Calculated properties

ordered IrPtGe0.5Si1.5 (Pm) (ε_[100] = +1%, uniaxial) was studied in r2SCAN meta-GGA, where its maximum distance from Ir to its first-shell neighbors equals 3.076 angstrom and its mean transverse strain ε_trans equals -0.268 %.
Within DFT (PBE), SiMoN2 (P3m1) is found to have a computed electronic band gap of 0.0 eV.
Within PBE+D3(BJ), PdRu3 (Pm-3m) is found to have a lowest zone-centre optic mode frequency (negative when imaginary) of 142.1 cm⁻¹.
ordered BaHf0.5Zr0.5O3 (P4/mmm) was studied in MACE-MPA-0 (machine-learned potential), where its Hill shear modulus equals 90.93 GPa, its polycrystalline Young's modulus (Hill) equals 228.0 GPa, its single-crystal elastic constant C11 equals 293.6 GPa, its single-crystal elastic constant C12 equals 85.04 GPa, its single-crystal elastic constant C13 equals 84.54 GPa and its single-crystal elastic constant C33 equals 292.9 GPa.
Within PBE+D3(BJ), MgCdNF (P3m1) (at 3 GPa) is found to have a mean atomic volume of 15 A^3/atom.
Measurements on unstrained CdO3Sn (Pnma) find a band gap of 3.0 eV (powder). Within HSE06@PBE, CdO3Sn (C2/m) (under biaxial strain of -1% in the (001) plane) is found to have a computed electronic band gap of 2.1 eV.
Within DFT-LDA, AgAs3 (Pm-3m) (remark: doubtful) is found to have an average electron speed at the Fermi level of 6.437 10⁵ m/s.
Eu2Os12As7 (P-6) was studied in PBE+U, where its E_f equals 0.1 eV per atom.
In the lab, unstrained CCaN2 (R-3m) shows a volume of 14.54 Å³/atom (diffraction). Within DFT (PBE), CCaN2 (R-3m) (ε_[11-20] = +1.2%, uniaxial) is found to have a mean atomic volume of 15 A^3/atom.
Within DFT (PBEsol), AlCo (Cm) ((010) biaxial strain, ε_∥ = +2%, ε_⊥ = 0) is found to have a mean nearest-neighbour (NN) spacing of 2.459 angstrom, a shortest Co–neighbor distance in the first coordination shell of 2.439 angstrom and a maximum distance from Co to its first-shell neighbors of 2.926 angstrom.
cotunnite-type SrH2 (Pnma) (-3.6% biaxial strain in the (001) plane, other dimensions held) was studied in DFT (PBE), where its static dielectric constant equals 9.
ordered Hf0.5Zr0.5O2 (P-4m2) ((001) biaxial strain, ε_∥ = +2.4%, ε_⊥ = 0) was studied in BLYP, where its strain energy equals 20.92 meV atom⁻¹ and its mean in-plane stress σ_∥ (positive = tensile) equals 11.56 GPa.
Measurements on MgN2Si (Pna21) find a density of 3140 kg/m³ (ceramic, 300 K). MgN2Si (P-6m2) was studied in r2SCAN+D3(BJ), where its volumetric mass density equals 2.617 g/cc, its mean nearest-neighbour (NN) spacing equals 1.848 angstrom, its a-axis length equals 3.201 angstrom, its length of lattice vector c equals 5.749 angstrom and its Mg-site bond length averaged over the 3 nearest neighbours equals 1.848 angstrom.
AlGaO3 (R-3) (under biaxial strain of +1.6% in the (0001) plane) was studied in PBEsol+D3, where its mean atomic volume equals 9 A^3/atom.
Sc6GaN7 (Immm) (+0.5% biaxial strain in the (100) plane) was studied in DFT (PBEsol), where its mean atomic volume equals 11 A^3/atom.
Within MACE-MPA-0 (machine-learned potential), GeO6OsSr2 (Fm-3m) is found to have an E_f of -2.0 eV per atom.
CoFeMnNi (P2/m) was studied in MACE-MPA-0 (machine-learned potential), where its mean atomic volume equals 11 A^3/atom.
Within PBE+D3(BJ), Al2B2N3P (P-6m2) is found to have an electron effective mass of 0.24 m_0.
Within PBE+D3(BJ), NbSSe (P-6m2) (ε_[1-100] = +1.5%, uniaxial) is found to have a mean transverse strain ε_trans of -0.340 %.
Within GLLB-SC, ordered CdS0.5Se0.5 (Cm) ([100], [010] shear strain component = +1.5%) is found to have an electron effective mass of 0.13 m_0.
Within r2SCAN meta-GGA, Ti (Im-3m) (at 3 GPa) is found to have a D(E) averaged from about 0.2 eV below to about 0.2 eV above E_F of 2.128 states/eV per atom and an average electron speed at the Fermi level of 3.128 10⁵ m/s.
In the lab, CdO (Fm-3m) shows a volume of 12.95 Å³/atom (diffraction). wurtzite CdO (P63mc) was studied in PET-OMat-S (machine-learned potential), where its mean atomic volume equals 17 A^3/atom.
ordered Ge0.25Si0.75O2 (P3) was studied in DFT (PBEsol), where its electron effective mass equals 0.63 m_0.
Within r2SCAN meta-GGA, ordered Sn0.5Si0.5O2 (Cmmm) (ε_[100] = +0.5%, uniaxial) is found to have a computed electronic band gap of 2.9 eV.